First-principles data

nickel; r²SCAN; density of states within about 0.2 eV of the Fermi level: 1.251 states/eV per atom; mean Fermi velocity: 3.498 10⁵ m/s; spin polarisation near the Fermi level: -77.43 %; largest spin moment on one atom: 0.746 μB [experiment: ordered moment = 0.6 μB (for Ni, reduced to saturation at 0 K)]